DFT results

We ran PBE on AlCu (Pm-3m) (external pressure of 2 GPa) and found that its lattice parameter a is 2.976 Å, its mass per unit volume is 5.705 g/cc, its average nearest-neighbor distance ⟨d_NN⟩ is 2.577 Å, its distance from aluminum to the closest atom in its first coordination shell is 2.577 Å and its largest Al–ligand distance in the first coordination shell is 2.577 Å. In the lab, AlCu (body-centered orthorhombic) at ambient pressure shows a density of 5.13 g/cm³.

We ran PBEsol on Cu2Al3 (Immm) (-0.8% uniaxial strain along [100]) and found that its lattice parameter a is 2.710 Å, its unit-cell parameter b is 3.629 Å, its lattice parameter c is 14.04 Å, its mass per unit volume is 5.006 g/cc, its average nearest-neighbor distance ⟨d_NN⟩ is 2.631 Å and its distance from aluminum to the closest atom in its first coordination shell is 2.623 Å.

When RuCo3Si8 (C2/m) (at 20 GPa) is calculated with PBE, the lattice parameter a is 12.39 Å, the unit-cell parameter b is 3.691 Å, the lattice parameter c is 6.518 Å, the mass per unit volume is 5.652 g/cc, the average nearest-neighbor distance ⟨d_NN⟩ is 2.258 Å and the distance from ruthenium to the closest atom in its first coordination shell is 2.367 Å.

When CdHgZnS3 (Cm) is calculated with r2SCAN, the lattice parameter a is 13.45 Å, the unit-cell parameter b is 4.025 Å, the lattice parameter c is 5.767 Å, the mass per unit volume is 5.588 g/cc, the average nearest-neighbor distance ⟨d_NN⟩ is 2.408 Å and the lattice angle β of the conventional cell is 115.3 °.

When ordered Zr0.5Ti0.5Si2 (Amm2) (external pressure of 12 GPa) is calculated with PBEsol, the lattice parameter a is 3.542 Å, the unit-cell parameter b is 3.521 Å, the lattice parameter c is 13.50 Å, the mass per unit volume is 4.960 g/cc, the average nearest-neighbor distance ⟨d_NN⟩ is 2.480 Å and the distance from zirconium to the closest atom in its first coordination shell is 2.603 Å.

We ran PBEsol on GeSi2O6 (C2) (-0.8% biaxial strain parallel to (001)) and found that its lattice parameter a is 8.596 Å, its unit-cell parameter b is 4.892 Å, its lattice parameter c is 5.526 Å, its mass per unit volume is 3.212 g/cc, its average nearest-neighbor distance ⟨d_NN⟩ is 1.639 Å and its distance from germanium to the closest atom in its first coordination shell is 1.739 Å.

When ordered Ba0.5Sr0.5Hf0.5Ti0.5O3 (F-43m) is calculated with PBEsol, the lattice parameter a is 8.063 Å, the mass per unit volume is 6.934 g/cc and the average nearest-neighbor distance ⟨d_NN⟩ is 2.154 Å.

When Ti8C5 (R-3m) (external pressure of 12 GPa) is calculated with PBE, the lattice parameter a is 6.018 Å, the lattice parameter c is 14.52 Å, the mass per unit volume is 4.847 g/cc, the average nearest-neighbor distance ⟨d_NN⟩ is 2.085 Å, the distance from titanium to the closest atom in its first coordination shell is 2.077 Å and the largest Ti–ligand distance in the first coordination shell is 2.121 Å. As measured, Ti8C5 (trigonal ordered, R-3m) at ambient pressure has a = 6.115, c = 14.9 Å.

We ran PBE+D3(BJ) on ordered HfS0.5SeTe0.5 (P3m1) (-1.2% biaxial strain parallel to (0001)) and found that its lattice parameter a is 3.666 Å, its lattice parameter c is 12.40 Å, its mass per unit volume is 7.760 g/cc, its average nearest-neighbor distance ⟨d_NN⟩ is 2.649 Å, its distance from tellurium to the closest atom in its first coordination shell is 2.868 Å and its largest Te–ligand distance in the first coordination shell is 2.868 Å.

When Ta3Mn4C7 (Cmcm) is calculated with PBE, the lattice parameter a is 3.030 Å, the unit-cell parameter b is 20.09 Å and the lattice parameter c is 8.984 Å.

We ran PBE on Al4P3Sb (R3m) (-1% uniaxial strain along [0001]) and found that its lattice parameter a is 4.021 Å, its lattice parameter c is 39.12 Å, its mass per unit volume is 2.933 g/cc, its average nearest-neighbor distance ⟨d_NN⟩ is 2.406 Å, its distance from aluminum to the closest atom in its first coordination shell is 2.368 Å and its largest Al–ligand distance in the first coordination shell is 2.656 Å.

We ran PBE on SrAl2HfO6 (P4/mmm) (at 6 GPa) and found that its lattice parameter a is 3.674 Å, its lattice parameter c is 7.357 Å, its mass per unit volume is 6.957 g/cc and its average nearest-neighbor distance ⟨d_NN⟩ is 1.974 Å.

We ran r2SCAN+D3(BJ) on ordered MoS0.5Se1.5 (P3m1) (-1% biaxial strain parallel to (0001)) and found that its lattice parameter a is 3.234 Å, its lattice parameter c is 12.89 Å, its mass per unit volume is 6.555 g/cc, its average nearest-neighbor distance ⟨d_NN⟩ is 2.479 Å, its distance from sulfur to the closest atom in its first coordination shell is 2.408 Å and its largest S–ligand distance in the first coordination shell is 2.408 Å.

When ordered Hf0.5Zr0.5Sn0.5Ge0.5O4 (Pm) (uniaxial strain ε = -1.5% along [001]) is calculated with PBEsol, the lattice parameter a is 4.755 Å, the unit-cell parameter b is 3.159 Å, the lattice parameter c is 9.300 Å, the mass per unit volume is 7.004 g/cc, the average nearest-neighbor distance ⟨d_NN⟩ is 1.995 Å and the distance from hafnium to the closest atom in its first coordination shell is 2.052 Å.

When Dy2FeAl (P6_3cm) is calculated with PBE, the lattice parameter a is 7.673 Å and the lattice parameter c is 9.985 Å.

We ran r2SCAN on Bi2RuFeO6 (C2/m) (external pressure of 4.5 GPa) and found that its lattice parameter a is 5.823 Å, its unit-cell parameter b is 5.393 Å, its lattice parameter c is 7.837 Å, its mass per unit volume is 9.056 g/cc, its average nearest-neighbor distance ⟨d_NN⟩ is 2.017 Å and its distance from bismuth to the closest atom in its first coordination shell is 2.190 Å.

When Mn3NiN (P-4m2) is calculated with PBEsol, the lattice parameter a is 3.750 Å, the lattice parameter c is 3.719 Å, the mass per unit volume is 7.542 g/cc and the average nearest-neighbor distance ⟨d_NN⟩ is 2.007 Å.

When GdCuS2 (P2_1/c) is calculated with PBE+U, the lattice parameter a is 6.433 Å, the unit-cell parameter b is 7.082 Å, the lattice parameter c is 6.811 Å and the lattice angle β of the conventional cell is 97.40 °. Measurements on it find a = 6.439, b = 7.04, c = 6.739 Å (X-ray diffraction, on the paper's own axes).

When ordered BiSbSe1.5Te1.5 (Cm) (external pressure of 3 GPa) is calculated with PBE+D3(BJ), the lattice parameter a is 19.09 Å, the unit-cell parameter b is 4.136 Å, the lattice parameter c is 7.164 Å, the mass per unit volume is 7.580 g/cc, the average nearest-neighbor distance ⟨d_NN⟩ is 2.891 Å and the distance from bismuth to the closest atom in its first coordination shell is 2.846 Å.

We ran r2SCAN on TiV4Si3 (I4/mcm) (+1.2% biaxial strain parallel to (001)) and found that its lattice parameter a is 9.622 Å, its lattice parameter c is 4.651 Å, its mass per unit volume is 5.181 g/cc, its average nearest-neighbor distance ⟨d_NN⟩ is 2.466 Å, its distance from silicon to the closest atom in its first coordination shell is 2.326 Å and its largest Si–ligand distance in the first coordination shell is 2.727 Å.

When TaVZr2Si4 (Pmmm) (external pressure of 2.5 GPa) is calculated with PBEsol, the lattice parameter a is 3.632 Å, the unit-cell parameter b is 4.504 Å, the lattice parameter c is 7.553 Å, the mass per unit volume is 7.077 g/cc, the average nearest-neighbor distance ⟨d_NN⟩ is 2.577 Å and the avg. NN distance at the V site (4 neighbors) is 2.510 Å.

When a sheet of Bi2Se3 is calculated with PBEsol, the lattice parameter a is 4.107 Å, the average nearest-neighbor distance ⟨d_NN⟩ is 2.885 Å and the thickness d from the bottommost to the topmost atom is 6.986 Å.

When EuAu4As4P2 (C2/c) is calculated with PBE+U, the lattice parameter a is 8.905 Å, the unit-cell parameter b is 8.651 Å, the lattice parameter c is 12.52 Å and the lattice angle β of the conventional cell is 91.60 °.

We ran PBE on ordered Cs0.75Rb0.25F (Cmmm) and found that its lattice parameter a is 8.537 Å, its unit-cell parameter b is 12.07 Å, its lattice parameter c is 4.263 Å, its mass per unit volume is 4.237 g/cc and its average nearest-neighbor distance ⟨d_NN⟩ is 2.987 Å.